Simulation summary

Task: estimate the PBE+U result for MoFe<sub>2</sub>NiO<sub>6</sub> (R3).
Answer: largest on-site spin moment 3.750 μ_B

Task: estimate the PET-OMat-S (machine-learned potential) result for AlMo<sub>4</sub>Se<sub>8</sub> (F-43m).
Answer: enthalpy of formation -0.65 eV atom⁻¹

Task: estimate the PBE result for AlGa<sub>4</sub>InP<sub>6</sub> (Cm).
Answer: computed electronic band gap 1.33 eV

Q: What does PBEsol give for AlGa<sub>3</sub>As<sub>3</sub>Sb (Cm)?
A: The mean atomic volume is 24.1 A^3/atom.

Q: What does SevenNet-0 (machine-learned potential) give for Ca2TiSbO6 (P4/mmm) (remark: without LO-TO splitting)?
A: The highest-frequency Γ mode without LO–TO splitting is 578 cm⁻¹.

Task: estimate the PBE result for FeVP<sub>2</sub>S<sub>6</sub> (C2).
Answer: net spin moment 0.10 μ_B/atom

Task: estimate the MACE-MPA-0 (machine-learned potential) result for ScZnRbN<sub>2</sub> (P-4m2).
Answer: min. optical phonon freq. at Γ (imag. as negative) 46.75 cm⁻¹

Task: estimate the PBEsol result for Cu<sub>2</sub>AlCo (P4mm).
Answer: enthalpy of formation -0.16 eV atom⁻¹

Q: What does PBEsol give for FeSi (iron monosilicide) (P2<sub>1</sub>3) (at the lattice parameters of RuSi) (remark: without LO-TO splitting)?
A: The highest-frequency Γ mode without LO–TO splitting is 350 cm⁻¹.
Measurements on unstrained FeSi (cubic B20, P213) find a highest zone-centre phonon of 454 cm⁻¹ (single crystal, 4 K, far-infrared reflectivity).

Task: estimate the rigid-ion Morse (force field) result for ordered Sr<sub>0.5</sub>Ca<sub>0.5</sub>O (R-3m) (at a pressure of 2 GPa) (remark: without LO-TO splitting).
Answer: highest-frequency Γ mode without LO–TO splitting 523 cm⁻¹

Task: estimate the PET-OMAD-S+D3(BJ) (machine-learned potential) result for stishovite (silica) (at a pressure of 8 GPa).
Answer: enthalpy difference with respect to the Ibam structure -570.3 meV atom⁻¹

Q: What does PBE give for Ga<sub>2</sub>BeO<sub>4</sub> (P2<sub>1</sub>/m) (+3.6% (001) biaxial strain)?
A: The maximum first-shell bond length around gallium is 1.922 Å and the out-of-plane strain ε<sub>⊥</sub> for the (001) orientation is -3.595 %.

Task: estimate the PET-OMat-S (machine-learned potential) result for Y<sub>2</sub>SbBi (R-3m).
Answer: min. optical phonon freq. at Γ (imag. as negative) 96.11 cm⁻¹

Task: estimate the MACE-MPA-0 (machine-learned potential) result for NaLaBi (I4/mmm).
Answer: Hill shear modulus 12.91 GPa, polycrystalline Young's modulus (Hill) 32.84 GPa, elastic tensor component C<sub>11</sub> 42.54 GPa, elastic tensor component C<sub>12</sub> 10.62 GPa, elastic tensor component C<sub>13</sub> 14.67 GPa and elastic tensor component C<sub>33</sub> 53.01 GPa

Task: estimate the HSE06 result for AlSb (F-43m) (remark: doubtful: the k-points may have missed a band edge, or a crossing of bands).
Answer: computed electronic band gap 1.76 eV
Measurements on it find a band gap of 1.58 eV (zincblende, 300 K).

Q: What does AM05 give for InSbO2S2 (Cmmm) (remark: doubtful)?
A: The electronic DOS in a window of about ±0.2 eV centered on the Fermi energy is 0.056 states/eV per atom.